Calculated properties

* zinc-blende InSb (F-43m): optB88-vdW mean atomic volume 36.8 Å³/atom [expt.: volume 33.85 Å³/atom (diffraction)]